First-principles data

We ran GGA-PBE on AlInCdO₄ [Imma] and found that its ρ is 6.005 g/cm3, its ⟨d_NN⟩ is 2.026 Å, its cell length a is 6.095 Å, its b lattice parameter is 6.434 Å, its cell parameter along the c axis is 8.977 Å and its average nearest-neighbor distance around Al (CN = 6) is 1.981 Å.
We ran GGA-PBE on VAlSb [P3112] and found that its ρ is 6.459 g/cm3, its ⟨d_NN⟩ is 2.755 Å, its cell length a is 5.020 Å, its cell parameter along the c axis is 7.057 Å and its average nearest-neighbor distance around Sb (CN = 14) is 3.017 Å.
When ordered SnPbS₀.₅SeTe₀.₅ [Pmmm] is calculated with GGA-PBEsol, the ρ is 7.208 g/cm3, the ⟨d_NN⟩ is 2.981 Å, the cell length a is 4.275 Å, the b lattice parameter is 6.099 Å, the cell parameter along the c axis is 8.566 Å and the average nearest-neighbor distance around Pb (CN = 6) is 3.037 Å.
When ordered In₀.₂₅Al₀.₇₅As [I4̄2m] is calculated with GGA-PBEsol, the ρ is 4.282 g/cm3, the ⟨d_NN⟩ is 2.476 Å, the cell length a is 5.773 Å, the cell parameter along the c axis is 11.53 Å and the average nearest-neighbor distance around As (CN = 4) is 2.500 Å.
In experiments on HfSi (Pnma), the density is 10.28 g/cm³ (X-ray). We ran GGA-PBE on HfSi [C2/c] and found that its ρ is 10.04 g/cm3, its ⟨d_NN⟩ is 2.569 Å and its average nearest-neighbor distance around Hf (CN = 7) is 2.765 Å.
When PbSnSeS [I4̄m2] is calculated with GGA-PBEsol, the ρ is 6.941 g/cm3, the ⟨d_NN⟩ is 2.913 Å, the cell length a is 5.936 Å, the cell parameter along the c axis is 11.87 Å, the average nearest-neighbor distance around Se (CN = 6) is 2.992 Å and the average nearest-neighbor distance around S (CN = 6) is 2.944 Å.
We ran GGA-PBE on ZnCdNi4O8 [I-4m2] and found that its ρ is 5.975 g/cm3, its ⟨d_NN⟩ is 1.964 Å, its cell length a is 5.880 Å, its cell parameter along the c axis is 8.690 Å, its average nearest-neighbor distance around Cd (CN = 4) is 2.132 Å and its average nearest-neighbor distance around Zn (CN = 4) is 2.032 Å.
When ordered SnTe₀.₅Se₀.₅ [P4/mmm] is calculated with GGA-PBE, the ρ is 6.064 g/cm3, the ⟨d_NN⟩ is 3.119 Å, the average nearest-neighbor distance around Te (CN = 6) is 3.121 Å and the average nearest-neighbor distance around Se (CN = 6) is 3.121 Å.
When KRbAgAlF6 [F-43m] is calculated with GGA-PBEsol, the ρ is 4.150 g/cm3, the ⟨d_NN⟩ is 2.111 Å, the cell length a is 8.424 Å, the average nearest-neighbor distance around Rb (CN = 12) is 2.992 Å and the average nearest-neighbor distance around K (CN = 12) is 2.992 Å.
When PdPt3Se4S4 [P-1] is calculated with GGA-PBEsol, the ρ is 7.376 g/cm3, the ⟨d_NN⟩ is 2.287 Å, the cell length a is 5.544 Å, the b lattice parameter is 5.637 Å, the cell parameter along the c axis is 8.196 Å and the average nearest-neighbor distance around Pd (CN = 4) is 2.370 Å.
When GeSnO4 [Pmmm] is calculated with GGA-PBEsol, the ρ is 6.487 g/cm3, the ⟨d_NN⟩ is 1.953 Å, the cell length a is 3.060 Å, the b lattice parameter is 6.513 Å, the cell parameter along the c axis is 6.559 Å and the average nearest-neighbor distance around Sn (CN = 6) is 2.026 Å.
We ran GGA-PBE on In2GaB3N3P3 [P31m] and found that its ρ is 4.824 g/cm3, its ⟨d_NN⟩ is 1.815 Å, its cell length a is 5.752 Å, its cell parameter along the c axis is 5.607 Å and its average nearest-neighbor distance around In (CN = 3) is 2.169 Å.
When Ge (Ia-3) is measured, the density is 5846 kg/m³ (δ, cubic, metastable, decompressed from high pressure) and a = 6.932 Å. We ran r²SCAN on BC8 Ge and found that its ρ is 5.711 g/cm3, its ⟨d_NN⟩ is 2.429 Å, its cell length a is 6.965 Å and its average nearest-neighbor distance around Ge (CN = 4) is 2.489 Å.
When ordered Sn₀.₂₅Ge₀.₇₅O₂ [C2] is calculated with r²SCAN, the ρ is 4.199 g/cm3, the ⟨d_NN⟩ is 1.764 Å, the cell length a is 7.031 Å, the b lattice parameter is 7.026 Å, the cell parameter along the c axis is 7.438 Å and the conventional unit cell angle β is 90.23 degrees.
When ordered CaZr₀.₅Hf₀.₅O₃ [Fm3̄m] is calculated with GGA-PBEsol, the ρ is 5.445 g/cm3, the ⟨d_NN⟩ is 2.204 Å, the cell length a is 8.163 Å and the average nearest-neighbor distance around Ca (CN = 12) is 2.886 Å.
When ordered NbAl₀.₅Ga₂.₅ [Cmmm] is calculated with GGA-PBE, the ρ is 7.282 g/cm3, the ⟨d_NN⟩ is 2.702 Å, the cell length a is 5.415 Å, the b lattice parameter is 8.732 Å, the cell parameter along the c axis is 5.415 Å and the average nearest-neighbor distance around Ga (CN = 12) is 2.839 Å.
When Al3P2As [Cm] is calculated with GGA-PBE, the ρ is 2.768 g/cm3, the ⟨d_NN⟩ is 2.401 Å, the cell length a is 20.51 Å, the b lattice parameter is 3.951 Å, the cell parameter along the c axis is 6.839 Å and the conventional unit cell angle β is 109.4 degrees.
When GeO2 (α, tetragonal, P42/mnm) is measured, the density is 6.239 g/cm³ (293 K). We ran GGA-PBEsol on GeO2 [P63/mmc] and found that its ρ is 2.699 g/cm3, its ⟨d_NN⟩ is 1.735 Å, its cell length a is 5.668 Å, its cell parameter along the c axis is 9.255 Å and its average nearest-neighbor distance around Ge (CN = 4) is 1.735 Å.
We ran PBE+D3(BJ) on MoSeS [Pm] and found that its ρ is 6.168 g/cm3, its ⟨d_NN⟩ is 2.441 Å, its average nearest-neighbor distance around S (CN = 3) is 2.400 Å and its average nearest-neighbor distance around Se (CN = 3) is 2.527 Å.
We ran r2SCAN+D3(BJ) on ordered Ta₀.₇₅Nb₀.₂₅S₂ [P3̄m1] and found that its ρ is 6.362 g/cm3, its ⟨d_NN⟩ is 2.464 Å, its cell length a is 6.733 Å, its cell parameter along the c axis is 5.932 Å, its average nearest-neighbor distance around Ta (CN = 6) is 2.463 Å and its average nearest-neighbor distance around Nb (CN = 6) is 2.478 Å.
We ran GGA-PBE on ordered CsCd₀.₅Hg₀.₅F₃ [Fm3̄m] and found that its ρ is 5.877 g/cm3, its ⟨d_NN⟩ is 2.469 Å, its cell length a is 9.217 Å, its average nearest-neighbor distance around Hg (CN = 6) is 2.347 Å and its average nearest-neighbor distance around Cd (CN = 6) is 2.261 Å.
We ran GGA-PBEsol on Nb₂Ta₃Si₂C₃ [Imm2] and found that its ρ is 10.31 g/cm3, its ⟨d_NN⟩ is 2.273 Å, its cell length a is 3.225 Å, its b lattice parameter is 4.839 Å, its cell parameter along the c axis is 16.94 Å and its average nearest-neighbor distance around C (CN = 6) is 2.318 Å.
We ran GGA-PBE on Al3InPAs2Sb [Pmm2] and found that its ρ is 4.012 g/cm3, its ⟨d_NN⟩ is 2.479 Å, its cell length a is 4.184 Å, its b lattice parameter is 8.343 Å, its cell parameter along the c axis is 5.907 Å and its average nearest-neighbor distance around In (CN = 4) is 2.633 Å.
We ran GGA-PBEsol on Ni₃CoYB [C222] and found that its ρ is 7.789 g/cm3, its ⟨d_NN⟩ is 2.215 Å, its cell length a is 4.905 Å, its b lattice parameter is 8.496 Å, its cell parameter along the c axis is 6.850 Å and its average nearest-neighbor distance around Ni (CN = 2) is 2.160 Å.
When ordered Hf₀.₂₅Zr₀.₂₅Ti₀.₅O₂ [P1] is calculated with GGA-PBEsol, the ρ is 6.328 g/cm3, the ⟨d_NN⟩ is 1.913 Å, the cell length a is 4.944 Å, the b lattice parameter is 4.952 Å, the cell parameter along the c axis is 5.323 Å and the average nearest-neighbor distance around Zr (CN = 7) is 2.139 Å.
When Al₃RhIr₂ [P3̄m1] is calculated with GGA-PBE, the ρ is 11.51 g/cm3, the ⟨d_NN⟩ is 2.603 Å, the cell length a is 4.259 Å, the cell parameter along the c axis is 5.220 Å, the average nearest-neighbor distance around Ir (CN = 8) is 2.609 Å and the average nearest-neighbor distance around Rh (CN = 8) is 2.607 Å.
We ran GGA-PBEsol on AlAgKF₅ [Pmmm] and found that its ρ is 3.742 g/cm3, its ⟨d_NN⟩ is 2.035 Å, its cell length a is 3.647 Å, its b lattice parameter is 5.501 Å, its cell parameter along the c axis is 5.949 Å and its average nearest-neighbor distance around K (CN = 10) is 2.835 Å.
When ordered TiNb₀.₅Ta₀.₅Al₄ [Cm] is calculated with GGA-PBEsol, the ρ is 5.158 g/cm3, the ⟨d_NN⟩ is 2.708 Å, the cell length a is 7.814 Å, the b lattice parameter is 7.931 Å, the cell parameter along the c axis is 6.385 Å and the conventional unit cell angle β is 107.7 degrees.
When MgCo6Si6 [P6/mmm] is calculated with GGA-PBEsol, the ρ is 6.032 g/cm3, the ⟨d_NN⟩ is 2.338 Å, the cell length a is 4.846 Å, the cell parameter along the c axis is 7.398 Å and the average nearest-neighbor distance around Si (CN = 6) is 2.375 Å.
We ran r²SCAN on Pd₆HfTh [P6₃/mmc] and found that its ρ is 12.70 g/cm3, its ⟨d_NN⟩ is 2.825 Å, its cell length a is 5.751 Å, its cell parameter along the c axis is 9.580 Å, its average nearest-neighbor distance around Th (CN = 12) is 2.917 Å and its average nearest-neighbor distance around Hf (CN = 12) is 2.895 Å.
Measurements on Cr2ZnSe4 (Fd-3m) find a density of 5.55 g/cm³ (spinel, X-ray) and a = 10.443 Å (cubic). We ran GGA-PBE on spinel Cr₂ZnSe₄ and found that its ρ is 5.423 g/cm3, its ⟨d_NN⟩ is 2.502 Å, its cell length a is 10.59 Å and its average nearest-neighbor distance around Zn (CN = 4) is 2.486 Å.
We ran GGA-PBE on Nb₂Y₅LaO₁₄ [C2/m] and found that its ρ is 5.527 g/cm3, its ⟨d_NN⟩ is 2.102 Å, its cell length a is 7.423 Å, its b lattice parameter is 10.63 Å, its cell parameter along the c axis is 7.565 Å and its conventional unit cell angle β is 90.07 degrees.